DFT-LDA gives Al₃BP₄ (P4̄3m) (remark: without LO-TO splitting) a highest phonon wavenumber at q = 0 (without LO–TO splitting) of 590 cm⁻¹. In the lab, Ge0.875Sn0.125 (alloy, diamond cubic, biaxially strained, Fd-3m) shows a highest zone-centre phonon of 295 cm⁻¹ (film, 125 K, Raman spectroscopy). GFN1-xTB (tight binding) predicts that Ge₇Sn (P3m1) (remark: without LO-TO splitting) has a highest phonon wavenumber at q = 0 (without LO–TO splitting) of 252 cm⁻¹. rSCAN predicts that O₃W (Pm3̄m) (remark: without LO-TO splitting) has a highest phonon wavenumber at q = 0 (without LO–TO splitting) of 588 cm⁻¹. In experiments on unstrained CSi (3-layer polytype, F-43m), the highest zone-centre phonon is 795 cm⁻¹ (Raman). GGA-PBE gives 4H-CSi (ε_biax = +1.2% in the (0001) plane) (remark: without LO-TO splitting) a highest phonon wavenumber at q = 0 (without LO–TO splitting) of 887 cm⁻¹. As measured, unstrained GeO2 (rutile-type, P42/mnm) has a highest zone-centre phonon of 873 cm⁻¹ (300 K, micro-Raman spectroscopy). GGA-PBEsol predicts that cristobalite-type GeO₂ (P4₁2₁2) (ε_biax = +2.4% in the (001) plane) (remark: without LO-TO splitting) has a highest phonon wavenumber at q = 0 (without LO–TO splitting) of 913 cm⁻¹. GGA-PBE gives CsCl-type OsZr (remark: without LO-TO splitting) a highest phonon wavenumber at q = 0 (without LO–TO splitting) of 177 cm⁻¹. MACE-MPA-0 (machine-learned potential) gives Ge₄Ir₃La₂Mn₃ (P2/m) (remark: without LO-TO splitting) a highest phonon wavenumber at q = 0 (without LO–TO splitting) of 253 cm⁻¹. MACE-MPA-0 (machine-learned potential) predicts that Ir2Sb (Fm-3m) (remark: without LO-TO splitting) has a highest phonon wavenumber at q = 0 (without LO–TO splitting) of 202 cm⁻¹. PET-MAD-S 1.6 (machine-learned potential) gives AlGaNP (R3m) (10 GPa) (remark: without LO-TO splitting) a highest phonon wavenumber at q = 0 (without LO–TO splitting) of 741 cm⁻¹. MACE-MPA-0 (machine-learned potential) predicts that AlCuIr (P3m1) (9 GPa) (remark: without LO-TO splitting) has a highest phonon wavenumber at q = 0 (without LO–TO splitting) of 355 cm⁻¹. GGA-PBE gives CdScGaC2 (P-4m2) (remark: without LO-TO splitting) a highest phonon wavenumber at q = 0 (without LO–TO splitting) of 432 cm⁻¹. MACE-MPA-0 (machine-learned potential) predicts that CdPb3TeSe3 (Cm) (on the lattice of Pb3GeTeSe3) (remark: without LO-TO splitting) has a highest phonon wavenumber at q = 0 (without LO–TO splitting) of 143 cm⁻¹. PET-OMat-S (machine-learned potential) gives CoCuGa₂ (Pmn2₁) (remark: without LO-TO splitting) a highest phonon wavenumber at q = 0 (without LO–TO splitting) of 253 cm⁻¹. SevenNet-0 (machine-learned potential) predicts that Pd8GeSi7 (Cm) (remark: doubtful: it relaxed to a cell whose proportions differ from the given one's by over 8%; without LO-TO splitting) has a highest phonon wavenumber at q = 0 (without LO–TO splitting) of 328 cm⁻¹. Measurements on unstrained HgSe (F-43m) find a highest zone-centre phonon of 133 cm⁻¹ (90 K, Raman scattering). PBE+D3(BJ) predicts that cinnabar-type HgSe (P3₂21) (ε_biax = +2.25% in the (0001) plane) (remark: without LO-TO splitting) has a highest phonon wavenumber at q = 0 (without LO–TO splitting) of 212 cm⁻¹. GGA-PBEsol predicts that Cd₃S₄Zn (P4̄3m) ([001]–[110] shear strain: +4.5%) (remark: without LO-TO splitting) has a highest phonon wavenumber at q = 0 (without LO–TO splitting) of 299 cm⁻¹. In the lab, unstrained O2Sn (rutile, P42/mnm) shows a highest zone-centre phonon of 776 cm⁻¹ (B2g Raman). GGA-PBEsol gives O₂Sn (P4₂/mnm) (in the unit cell of TiO₂) (remark: without LO-TO splitting) a highest phonon wavenumber at q = 0 (without LO–TO splitting) of 946 cm⁻¹. GGA-PBEsol predicts that HfPtSi (F4̄3m) (remark: without LO-TO splitting) has a highest phonon wavenumber at q = 0 (without LO–TO splitting) of 268 cm⁻¹. MACE-MPA-0+D3(BJ) (machine-learned potential) gives MgAl2S2Se2 (R-3m) (-2.4% biaxial strain in the (0001) plane) (remark: without LO-TO splitting) a highest phonon wavenumber at q = 0 (without LO–TO splitting) of 575 cm⁻¹. GGA-PBE gives AuMgSn (F4̄3m) (in the unit cell of MgCuSn) (remark: without LO-TO splitting) a highest phonon wavenumber at q = 0 (without LO–TO splitting) of 250 cm⁻¹. GGA-PBE predicts that B1 CTa (remark: without LO-TO splitting) has a highest phonon wavenumber at q = 0 (without LO–TO splitting) of 544 cm⁻¹. PET-MAD-S 1.6 (machine-learned potential) gives Rb5Cl4I (P4/mmm) (on the lattice of Cs5Cl4I) (remark: without LO-TO splitting) a highest phonon wavenumber at q = 0 (without LO–TO splitting) of 141 cm⁻¹. DFT-LDA predicts that BInN₂ (P6̄m2) (remark: without LO-TO splitting) has a highest phonon wavenumber at q = 0 (without LO–TO splitting) of 939 cm⁻¹. MACE-MPA-0 (machine-learned potential) gives AgLi₃ (Fm3̄m) (ε_biax = +1.6% in the (001) plane) (remark: without LO-TO splitting) a highest phonon wavenumber at q = 0 (without LO–TO splitting) of 334 cm⁻¹. GGA-PBE predicts that antifluorite Li₂Se (remark: without LO-TO splitting) has a highest phonon wavenumber at q = 0 (without LO–TO splitting) of 336 cm⁻¹. Measurements on SnTiO3 (R-3) find a highest zone-centre phonon of 706 cm⁻¹ (powder, 300 K, Raman). GGA-PBEsol predicts that tetragonal SnTiO3 (P4mm) (remark: without LO-TO splitting) has a highest phonon wavenumber at q = 0 (without LO–TO splitting) of 769 cm⁻¹. When Si0.5Ge0.5 (diamond-type random alloy, Fd-3m) is measured, the highest zone-centre phonon is 490 cm⁻¹ (film, 300 K, Raman scattering). PET-OMat-S (machine-learned potential) predicts that zinc-blende SiGe (F-43m) (remark: without LO-TO splitting) has a highest phonon wavenumber at q = 0 (without LO–TO splitting) of 399 cm⁻¹. Experiment gives unstrained O3SrTi (cubic perovskite, Pm-3m) a highest zone-centre phonon of 546 cm⁻¹ (earlier experimental reports). GGA-PBE gives cubic O₃SrTi (ε_biax = -1% in the (111) plane) (remark: without LO-TO splitting) a highest phonon wavenumber at q = 0 (without LO–TO splitting) of 531 cm⁻¹. Experimentally, unstrained BN (F-43m) has a highest zone-centre phonon of 1054 cm⁻¹. r²SCAN gives zincblende BN (+2.4% strain along the [110] axis, no transverse cell relaxation) (remark: without LO-TO splitting) a highest phonon wavenumber at q = 0 (without LO–TO splitting) of 1047 cm⁻¹. SevenNet-0 (machine-learned potential) gives O₆PbSnSrTi (P4/mmm) (remark: without LO-TO splitting) a highest phonon wavenumber at q = 0 (without LO–TO splitting) of 737 cm⁻¹. PET-OMat-S (machine-learned potential) predicts that MoO₉Se₂ (P3̄m1) (remark: without LO-TO splitting) has a highest phonon wavenumber at q = 0 (without LO–TO splitting) of 863 cm⁻¹. PET-OMAD-S (machine-learned potential) predicts that AlH₃ (R3̄c) (-2% uniaxial strain parallel to [0001]) (remark: without LO-TO splitting) has a highest phonon wavenumber at q = 0 (without LO–TO splitting) of 1966 cm⁻¹.